Simulation summary

We ran revPBE+D3(BJ) on cinnabar (HgS) (-2% (0001) biaxial strain) (remark: without LO-TO splitting) and found that its maximum zone-center phonon frequency (no LO-TO splitting) is 310 cm-1. Measurements on unstrained HgS (P3121) find a highest zone-centre phonon of 342 cm⁻¹ (Raman and infrared spectroscopy).

We ran r2SCAN+D3(BJ) on Sb₂Te₃ (C2/c, monoclinic) (remark: doubtful: it includes the strain energy of another functional's geometry) and found that its relative energy vs. the C2/m polymorph is 92.33 meV/atom.

We ran PBE+D3(BJ) on ReSnS₂Se₂ (P-6m2, hexagonal) and found that its E_f is -0.17 eV atom⁻¹.

We ran GFN1-xTB (tight binding) on GeSi₃C₃Sn (P3m1, trigonal) and found that its atomic volume is 14.0 Å^3/atom.

When CoGe2 (I4/mmm) is calculated with DFT-LDA, the electronic density of states near the Fermi level (within about 0.2 eV) is 0.584 states/eV per atom and the mean Fermi speed is 4.910 10⁵ m/s.

When Ru₅W₂Ta₃ (P2/m, monoclinic) is calculated with GGA-PBE, the minimum first-shell distance around Ru is 2.630 Å and the maximum first-shell bond length around ruthenium is 3.148 Å.

We ran GGA-PBE on VO₂ (I4/m, tetragonal) (at a pressure of 15 GPa) and found that its cell parameter a is 9.598 Å, its unit-cell edge length c is 2.793 Å, its D_calc is 4.283 g/cm3, its mean distance to the closest neighbouring atom is 1.810 Å, its minimum first-shell distance around O is 1.783 Å and its maximum first-shell bond length around oxygen is 2.038 Å. Measurements on VO2 (VO2 (A_H), I4/m) at ambient pressure find a = 8.476, c = 3.824 Å. Measurements on VO2 (monoclinic, P21/c) at ambient pressure find a density of 4.65 g/cm³ (X-ray density).

When WMoC (Pnc2) (+1% uniaxial strain along [100]) is calculated with r2SCAN meta-GGA, the cell parameter a is 5.269 Å, the unit-cell parameter b is 4.709 Å, the unit-cell edge length c is 6.056 Å, the D_calc is 12.90 g/cm3, the mean distance to the closest neighbouring atom is 2.106 Å and the minimum first-shell distance around W is 2.105 Å.

When PdSr₂O₃ (Immm, orthorhombic) (+0.75% (100) biaxial strain) is calculated with GGA-PBE, the cell parameter a is 3.569 Å, the unit-cell parameter b is 4.063 Å, the unit-cell edge length c is 12.98 Å, the D_calc is 5.816 g/cm3, the mean distance to the closest neighbouring atom is 2.205 Å and the minimum first-shell distance around O is 2.032 Å. In the lab, PdSr2O3 (Immm) shows a = 3.534, b = 3.982, c = 12.841 Å (single crystal, 296 K, single-crystal X-ray diffraction, on the paper's own axes). In the lab, unstrained PdSr2O3 (Immm) shows a density of 6.06 g/cm³ (X-ray density, X-ray powder diffraction).

When tetragonal WO₃ (P4/nmm, tetragonal) (+0.8% (001) biaxial strain) is calculated with PET-MAD-S 1.6 (machine-learned potential), the atomic volume is 14.0 Å^3/atom. As measured, unstrained WO3 (P4/nmm) has a volume of 13.83 Å³/atom (diffraction).

We ran HSE06@PBE on ZnSiO₃ (C2/m, monoclinic) (under uniaxial strain of +2% in the [010] direction) and found that its theoretical minimum direct energy gap is 4.564 eV.

When wurtzite ZnS (P63mc) is calculated with r2SCAN meta-GGA, the atomic volume is 19.6 Å^3/atom. As measured, it has a volume of 19.81 Å³/atom (diffraction).